First-principles data

Calculations on Ti2CN (space group P4/mmm) with DFT-PBE yield a cell volume per atom of 9.9 Å3/atom. Calculations on D022 vanadium trialuminide (+1% biaxial strain in the (001) plane) with DFT-PBEsol yield a cell volume per atom of 14.6 Å3/atom. With PET-OMAD-S+D3(BJ) (machine-learned potential), we obtain for NaMgAs (space group P4/nmm) a cell volume per atom of 21.4 Å3/atom. In the lab, it shows a volume of 23.18 Å³/atom (diffraction). Calculations on hexagonal diamond elemental silicon (space group P6_3/mmc) with SCC-DFTB (tight binding) yield a cell volume per atom of 20.4 Å3/atom. Experiment gives Si (Fd-3m) a volume of 20.02 Å³/atom (diffraction). Calculations on β-elemental tin (at 8 GPa) with DFT-PBE yield a cell volume per atom of 25.1 Å3/atom. Experiment gives Sn (I41/amd) at ambient pressure a volume of 27.06 Å³/atom (298 K, diffraction). With PET-MAD-S 1.6 (machine-learned potential), we obtain for D022 niobium trialuminide a cell volume per atom of 15.8 Å3/atom. With vdW-DF2, we obtain for Nb2TiC3 (space group P-3m1) a cell volume per atom of 11.6 Å3/atom. Calculations on rock-salt rubidium bromide with DFT-PBE yield a cell volume per atom of 43.1 Å3/atom. When RbBr (Fm-3m) is measured, the volume is 40.65 Å³/atom (diffraction). With DFT (r2SCAN), we obtain for LaAuGe (space group P63mc) (at 1 GPa) a cell volume per atom of 23.6 Å3/atom. Experiment gives LaAuGe (P63mc) at ambient pressure a volume of 23.45 Å³/atom (diffraction). Calculations on SnCu2Sb (space group P-6m2) with DFT-PBEsol yield a cell volume per atom of 18.6 Å3/atom. With DFT (LDA), we obtain for ScCuS2 (space group P3m1) a cell volume per atom of 17.0 Å3/atom. In the lab, it shows a volume of 18.40 Å³/atom (diffraction). With DFT-PBEsol, we obtain for zinc-blende GaSb (space group F-43m) (-3% uniaxial strain along [001]) a cell volume per atom of 28.2 Å3/atom. Calculations on L12 Pt3In (space group Pm-3m) (-1% biaxial strain in the (001) plane) with MACE-MPA-0 (machine-learned potential) yield a cell volume per atom of 16.6 Å3/atom. Measurements on unstrained Pt3In (Pm-3m) find a volume of 15.86 Å³/atom (diffraction). Calculations on B1 barium monosulfide with revTPSS yield a cell volume per atom of 33.0 Å3/atom. When it is measured, the volume is 32.58 Å³/atom (diffraction). Calculations on beta-PdCu with DFT (LDA) yield a cell volume per atom of 12.6 Å3/atom. Measurements on it find a volume of 13.34 Å³/atom (diffraction). Calculations on 2H-germanium with Tersoff (force field) yield a cell volume per atom of 22.6 Å3/atom. When Ge (Fd-3m) is measured, the volume is 22.64 Å³/atom (298 K, diffraction). With PET-OMat-S (machine-learned potential), we obtain for Ag2CuRu (space group P3m1) a cell volume per atom of 15.2 Å3/atom. With DFT-PBEsol, we obtain for Pd (space group Fm-3m) (+0.75% biaxial strain in the (001) plane) a cell volume per atom of 14.6 Å3/atom. As measured, unstrained Pd (Fm-3m) has a volume of 14.75 Å³/atom (diffraction). Calculations on ordered In0.5Ga0.5N (space group I-42d) with PET-OMAD-S (machine-learned potential) yield a cell volume per atom of 13.3 Å3/atom. Calculations on indium monoiodide (InI) (space group Cmcm) with PET-OMAD-S (machine-learned potential) yield a cell volume per atom of 34.5 Å3/atom. As measured, it has a volume of 37.35 Å³/atom (diffraction). Calculations on ordered Nb0.5Ta0.5Mo (space group Fm-3m) with DFT-PBE yield a cell volume per atom of 16.9 Å3/atom. With DFT-PBE, we obtain for hexagonal dilithium peroxide a cell volume per atom of 8.3 Å3/atom. As measured, LiO (P63/mmc) has a volume of 8.47 Å³/atom (diffraction). With DFT (r2SCAN), we obtain for cubic boron monoarsenide (space group F-43m) (at 5 GPa) a cell volume per atom of 13.3 Å3/atom. Experimentally, BAs (F-43m) at ambient pressure has a volume of 13.63 Å³/atom (diffraction). Calculations on BaCd2Sb2 (space group P-3m1) with AM05 yield a cell volume per atom of 31.9 Å3/atom. Calculations on Y2SeS (space group P4/mmm) with DFT (LDA) yield a cell volume per atom of 21.2 Å3/atom. With DFT-PBEsol, we obtain for InAl2As3 (space group I-4m2) a cell volume per atom of 24.6 Å3/atom. With GFN1-xTB (tight binding), we obtain for zinc-blende GaN (space group F-43m) a cell volume per atom of 12.9 Å3/atom. Measurements on GaN (P63mc) find a volume of 11.52 Å³/atom (diffraction). Calculations on rock-salt zirconium(IV) carbide (space group Fm-3m) (+3% uniaxial strain along [110]) with DFT-PBEsol yield a cell volume per atom of 12.9 Å3/atom. Experiment gives unstrained ZrC (Fm-3m) a volume of 12.98 Å³/atom (298 K, diffraction). Calculations on rock-salt CsF (space group Fm-3m) with DFT-PBEsol yield a cell volume per atom of 26.4 Å3/atom. As measured, CsF (Fm-3m) has a volume of 27.11 Å³/atom (diffraction). Calculations on WC-type molybdenum monophosphide (at 2 GPa) with DFT-PBE yield a cell volume per atom of 14.4 Å3/atom. In the lab, MoP (P-6m2) at ambient pressure shows a volume of 14.35 Å³/atom (diffraction). Calculations on copper dialuminide (CuAl2) (space group P-3m1) with PET-OMat-S (machine-learned potential) yield a cell volume per atom of 14.7 Å3/atom. In the lab, CuAl2 (I4/mcm) shows a volume of 14.96 Å³/atom (diffraction). With PET-OMAD-S (machine-learned potential), we obtain for zinc-blende aluminum monophosphide (+1.5% biaxial strain in the (001) plane) a cell volume per atom of 20.7 Å3/atom.